Calculations on the (110) surface of rock-salt LaSe (Fm-3m) (4.3 Å film) with PBE yield a density of states within about 0.2 eV of the Fermi level of 1.230 states/eV per atom.
Calculations on monoclinic ordered LaTa0.5Nb0.5O4 (No. 3) with PBEsol yield a volume of 14 Å³ per atom.
Calculations on orthorhombic WZrSi(0 1 0) (No. 46) (film thickness 9.4 Å) with PBEsol yield a density of states within about 0.2 eV of the Fermi level of 0.869 states/eV per atom.
With PBE+D3, we obtain for a freestanding sheet of trigonal ordered In0.5Ga0.5S (No. 164) (N = 2 layers) an electron affinity of 4.6 eV.
With r2SCAN, we obtain for a sheet of PdTaNbSe6 (Cm) (2 layers) a calculated band gap of 0.0 eV.
Calculations on cubic ordered Mg0.25Zn0.75Se (No. 215) with PET-MAD-S 1.6 (machine-learned potential) yield a volume of 24 Å³ per atom.
With PBEsol, we obtain for lead on the indium site in rock-salt indium phosphide (substituted fraction x = 1/16) a lattice constant a of 5.477 Å, a mean distance from the doped site to its 6 nearest neighbours of 2.829 Å and a change in volume per atom of 1.084 %.
With PBE, we obtain for monoclinic ordered Sc0.8Al0.2N(1 0 0) (No. 12) (film thickness 18.2 Å) a mean distance to the nearest neighbour of 2.116 Å, a distance between the film's outermost nuclei of 16.82 Å and a shortest distance between two atoms of 1.883 Å.
Calculations on the (010) surface of Zn3STe2 (Cm) (12.6 Å film) with Stillinger-Weber (force field) yield a surface energy of 0.8 J/m².
Calculations on tetragonal CuSr2O2Br2(1 0 0) (No. 139) (film thickness 8.0 Å) with LDA yield a work function of 5.2 eV.
Calculations on monoclinic CuNi2Ru2 (No. 12) with PET-OMat-S (machine-learned potential) (remark: without LO-TO splitting) yield a top optical phonon of 258 cm⁻¹.
Calculations on a neutral Sn-on-Cu antisite in SnCuPF (P4/mmm) (32-atom cell) with PBEsol yield a density of states within about 0.4 eV of the Fermi level of 0.215 states/eV per atom.
Calculations on triclinic ordered Ga0.8Al0.2As0.2P0.2Sb0.6 (No. 1) with PBE yield a density of 4.847 g/cm³, a mean distance to the nearest neighbour of 2.526 Å, a lattice constant a of 7.302 Å, a lattice constant b of 8.460 Å, a lattice constant c of 9.440 Å and a mean distance from As to its 4 nearest neighbours of 2.530 Å.
With HSE06@PBE, we obtain for the (010) surface of CsRbAu2Se2 (Amm2) (14.3 Å film) a calculated band gap of 2.5 eV.
With PBEsol, we obtain for monoclinic FeNi(1 0 0) (No. 12) (film thickness 8.1 Å) a mean distance to the nearest neighbour of 2.431 Å, a distance between the film's outermost nuclei of 6.021 Å and a shortest distance between two atoms of 2.422 Å.
With MACE-MPA-0 (machine-learned potential), we obtain for cubic Sn3La4 (No. 220) a volume of 34 Å³ per atom.
Calculations on lutetium on the lanthanum site in tetragonal LaBC (No. 107) (substituted fraction x = 1/8) with r2SCAN yield a lattice constant a of 4.036 Å, a lattice constant c of 6.799 Å, a mean distance from the doped site to its 10 nearest neighbours of 2.760 Å and a change in volume per atom of -2.996 %.
With SevenNet-0+D3(BJ) (machine-learned potential), we obtain for orthorhombic Bi2Ca12PSb3O3 (No. 42) a shear modulus (Hill average) of 20.97 GPa, a Young's modulus (Hill average) of 54.92 GPa, a highest zone-centre vibration of the computed cell of 362.8 cm⁻¹ and an energy of mixing from Ca4BiSbO and Ca4PSbO in the I4mm structure of -1.002 meV/atom.
With PBEsol, we obtain for neutral phosphorus on the gallium site (site 2 of 6) in trigonal Ga3PAs2 (No. 156) (pure-element reservoirs, 36-atom supercell) a defect formation energy of 2.6 eV.
Calculations on rhombohedral PbIn(11-20) (No. 166) (film thickness 14.0 Å) with RPBE (remark: doubtful: it includes the strain energy of another functional's geometry) yield a surface energy of 0.3 J/m².
With PBE, we obtain for trigonal Zn3Ba3AsPTeO14 (No. 143) a calculated band gap of 2.6 eV.
Calculations on neutral gallium on the phosphorus site in tetragonal ordered GaAs0.5P0.5 (No. 115) (pure-element reservoirs, 32-atom supercell) with PET-OMat-S (machine-learned potential) yield a defect formation energy of 2.2 eV.
Calculations on monoclinic ordered In0.8Al0.1Ga0.1P0.2As0.8 (No. 6) with PBE yield a calculated band gap of 0.0 eV.
Calculations on orthorhombic Re2Ta3Sc (No. 44) with PBE yield an energy of formation of -0.2 eV per atom.
Calculations on CrWB2 (Amm2) with WC yield a density of states within about 0.2 eV of the Fermi level of 0.550 states/eV per atom and a mean Fermi velocity of 4.294 10⁵ m/s.
With PET-OMAD-S (machine-learned potential), we obtain for orthorhombic SnAg3 (No. 59) a volume of 18 Å³ per atom. In the lab, it shows a volume of 18.49 Å³/atom (diffraction).
Calculations on orthorhombic NiPdCo2 (No. 47) with PBEsol yield a calculated band gap of 0.0 eV.
Calculations on germanium on the arsenic site in trigonal AlIn2P2As (No. 156) (substituted fraction x = 1/4) with r2SCANh (remark: doubtful) yield a calculated widest gap near the Fermi level of 0.913 eV, a net spin moment of the cell of 0.000 μB and a largest spin moment on one atom of 0.000 μB.
With r2SCAN+rVV10, we obtain for substitutional boron (site 1 of 2) in 2H graphite (carbon) (+3% biaxial strain in the (0001) plane, 1/48 doping) (remark: doubtful) a net spin moment of the cell of 0.259 μB and a largest spin moment on one atom of 0.014 μB.
With r2SCAN, we obtain for C15 ZrV2 (Fd-3m) a density of states within about 0.4 eV of the Fermi level of 1.828 states/eV per atom.
With PBEsol, we obtain for HfGeSi2O8 (C222) a transverse speed of sound in a polycrystal of 3.532 km/s and an elastic Debye temperature of 541.2 K.
With PBE, we obtain for monoclinic Mo4Ti3(1 1 0) (No. 12) (film thickness 8.5 Å) a work function of 4.3 eV.